revPBE predicts that Ta6CAsN4 (Pm) has a near-Fermi-level density of states (DOS, window half-width ≈ 0.4 eV) of 0.206 states/eV per atom. r²SCAN gives ZrWAlC (zirconium tungsten aluminum carbide) (P-6m2, #187) a near-Fermi-level density of states (DOS, window half-width ≈ 0.4 eV) of 0.500 states/eV per atom. r²SCAN gives Zr3Ti3C2N4 (Cm, #8) (+2% strain applied along the [010] axis) a near-Fermi-level density of states (DOS, window half-width ≈ 0.4 eV) of 0.336 states/eV per atom, an energy difference ΔE with respect to the unstrained lattice of 5.583 meV atom⁻¹ and a longitudinal stress in uniaxial tension (+) or compression (−) of 8.146 GPa. r2SCAN+rVV10 gives NbWMo2S8 (Pmm2) (+2.4% uniaxial strain along [100]) a near-Fermi-level density of states (DOS, window half-width ≈ 0.4 eV) of 0.273 states/eV per atom. GGA-PBEsol predicts that intermetallic Au5Ag6In3 (P3m1, #156) (-2.25% equibiaxial strain in (0001)) (remark: doubtful) has a near-Fermi-level density of states (DOS, window half-width ≈ 0.4 eV) of 0.267 states/eV per atom and an energy difference ΔE with respect to the unstrained lattice of 8.926 meV atom⁻¹. r²SCAN gives Pa3Sb4 (protactinium antimonide) (I-43d, #220) a near-Fermi-level density of states (DOS, window half-width ≈ 0.4 eV) of 2.229 states/eV per atom. LDA gives NiS (nickel sulfide) (Fm-3m, #225) a near-Fermi-level density of states (DOS, window half-width ≈ 0.4 eV) of 0.763 states/eV per atom and a largest atomic spin magnetic moment of 0.000 μ_B. Experimentally, NiS (B8, P63/mmc) has an ordered moment of 1.5 μB (for Ni, 0 K). rVV10 gives RuO2 (ruthenium oxide) (Pa-3, #205) a near-Fermi-level density of states (DOS, window half-width ≈ 0.4 eV) of 0.622 states/eV per atom. GGA-PBE predicts that intermetallic MnFe4Ni11 (Cm, #8) (+2.4% equibiaxial strain in (010)) has a near-Fermi-level density of states (DOS, window half-width ≈ 0.4 eV) of 1.014 states/eV per atom, a spin polarisation in the vicinity of the Fermi level of -49.31 %, a largest atomic spin magnetic moment of 3.120 μ_B, an energy difference ΔE with respect to the unstrained lattice of 7.593 meV atom⁻¹ and an average in-plane stress (σxx + σyy)/2 (tensile > 0) of 4.138 GPa. r²SCAN gives ordered PbSi0.5Ge1.5 (P3m1, #156) a near-Fermi-level density of states (DOS, window half-width ≈ 0.4 eV) of 0.143 states/eV per atom. optB88-vdW gives Pd5Hg (P3m1) (remark: doubtful) a near-Fermi-level density of states (DOS, window half-width ≈ 0.4 eV) of 1.205 states/eV per atom. GGA-PBEsol predicts that AuCuSn2 (Imm2) (+1% biaxial strain in the (010) plane) has a near-Fermi-level density of states (DOS, window half-width ≈ 0.4 eV) of 0.354 states/eV per atom, an energy difference ΔE with respect to the unstrained lattice of 1.975 meV atom⁻¹ and an average in-plane stress (σxx + σyy)/2 (tensile > 0) of 1.518 GPa. LAK gives Hf2ZrNbO8 (hafnium zirconium niobium oxide) (Amm2, #38) (+1% equibiaxial strain in (010)) (remark: doubtful: the average over energy may be far from the value at the Fermi level itself, and can even change the other way) a near-Fermi-level density of states (DOS, window half-width ≈ 0.4 eV) of 0.302 states/eV per atom. GGA-PBE predicts that IrIn6Sn2O8 (Fm-3m) has a near-Fermi-level density of states (DOS, window half-width ≈ 0.4 eV) of 0.141 states/eV per atom. GGA-PBEsol predicts that Sr2HfTaO6 (strontium hafnium tantalum oxide) (P4/mcc, #124) has a near-Fermi-level density of states (DOS, window half-width ≈ 0.4 eV) of 0.223 states/eV per atom. GGA-PBE gives MgPdTe4 (magnesium palladium telluride) (P21/c, #14) (fixed MgNiTe4 cell) a near-Fermi-level density of states (DOS, window half-width ≈ 0.4 eV) of 0.496 states/eV per atom. vdW-DF-cx gives spinel CuV2S4 (under an applied pressure of 6 GPa) a near-Fermi-level density of states (DOS, window half-width ≈ 0.4 eV) of 0.747 states/eV per atom and a largest atomic spin magnetic moment of 0.000 μ_B. LDA gives WNbSi4 (tungsten niobium silicide) (Cmme, #67) a near-Fermi-level density of states (DOS, window half-width ≈ 0.4 eV) of 0.258 states/eV per atom. GGA-PBE predicts that Fe3GaB (iron gallium boride) (Pm-3m, #221) (AFM, alternating (111) planes) has a near-Fermi-level density of states (DOS, window half-width ≈ 0.4 eV) of 0.795 states/eV per atom, a largest atomic spin magnetic moment of 2.132 μ_B and a relative energy vs. the run started from ferromagnetic order of 18.22 meV per Fe atom. r²SCAN predicts that MoSn3S8 (molybdenum tin sulfide) (Pm, #6) has a near-Fermi-level density of states (DOS, window half-width ≈ 0.4 eV) of 0.225 states/eV per atom. GGA-PBE predicts that Ni9Al3C (nickel aluminum carbide) (P4/mmm, #123) (+2.4% equibiaxial strain in (001)) (remark: doubtful: the average over energy may be far from the value at the Fermi level itself, and can even change the other way) has a near-Fermi-level density of states (DOS, window half-width ≈ 0.4 eV) of 0.647 states/eV per atom. WC predicts that intermetallic HfMn6Sn6 (P6/mmm, #191) (+0.75% equibiaxial strain in (0001)) has a near-Fermi-level density of states (DOS, window half-width ≈ 0.4 eV) of 0.577 states/eV per atom, a spin polarisation in the vicinity of the Fermi level of -2.76 % and a largest atomic spin magnetic moment of 2.374 μ_B. In experiments on unstrained HfMn6Sn6 (P6/mmm), the ordered moment is 2.18 μB (powder, for Mn, 2 K, neutron diffraction). GGA-PBEsol predicts that Mo4AlC3 (molybdenum aluminum carbide) (P63/mmc, #194) (-3% strain applied along the [11-20] axis) has a near-Fermi-level density of states (DOS, window half-width ≈ 0.4 eV) of 0.663 states/eV per atom, an energy difference ΔE with respect to the unstrained lattice of 7.184 meV atom⁻¹ and a longitudinal stress in uniaxial tension (+) or compression (−) of -4.935 GPa. AM05 predicts that intermetallic Fe7Pt8Ni (Cmmm, #65) has a near-Fermi-level density of states (DOS, window half-width ≈ 0.4 eV) of 0.865 states/eV per atom, a spin polarisation in the vicinity of the Fermi level of -35.78 % and a largest atomic spin magnetic moment of 2.942 μ_B.